Crystal, Symmetry, System, experimental value, Method, Remark, Result
CTiZr2, "P63/mmc, No. 194", -, -, SevenNet-0 (machine-learned potential), -, shear modulus (Hill average) 29.32 GPa; Young's modulus (Hill average) 80.46 GPa; elastic constant C11 180.0 GPa; elastic constant C12 83.17 GPa; elastic constant C13 76.06 GPa; elastic constant C33 129.8 GPa
WMoO6, P4/mmm, at 6 GPa, -, HSE06@PBE, -, theoretical smallest direct gap 1.821 eV
Ge5Si7, "Cm, No. 8", -, -, MACE-MPA-0 (machine-learned potential), -, volume 21.5 Å³/atom
Se5TaV, "Pm, No. 6", -, -, PBE, -, formation energy -0.43 eV/atom
YAuSb2, P4/nmm, -, -, PBEsol, -, volume 23.3 Å³/atom
GaInLa2O6, "R3, No. 146", -, -, MACE-MPA-0 (machine-learned potential), -, formation energy -2.62 eV/atom
Be3F9KNi, "P-6c2, No. 188", -, -, PBE+U, -, net magnetic moment 0.14 μB/atom
Ga2InO6Sc, "R3, No. 146", under 6 GPa pressure, -, PBEsol, -, lattice constant a 5.181 Å; lattice constant c 13.56 Å; density 6.245 g/cm³; mean distance to the nearest neighbour 1.953 Å; shortest distance from O to its first shell of neighbours 1.923 Å; longest distance from O to its first shell of neighbours 2.243 Å
B4OsRu, "Pmm2, No. 25", -1% equibiaxial strain in (001), -, PBEsol, -, "density of states within about 0.2 eV of the Fermi level 0.212 states/eV per atom; energy relative to the unstrained cell 3.939 meV/atom; mean in-plane stress, positive in tension -7.147 GPa"
AlB2-type HfB2, P6/mmm, at 8 GPa, HfB2 (P6/mmm) at ambient pressure: volume = 9.90 Å³/atom (diffraction), PET-OMAD-S (machine-learned potential), -, volume 9.4 Å³/atom
CsH3Mn, "Pm-3m, No. 221", -, -, PBEsol, -, mean electron effective mass 0.32 m_e
CaO6SrTi2, "P4mm, No. 99", -, -, PBEsol, doubtful, mean electron effective mass 0.64 m_e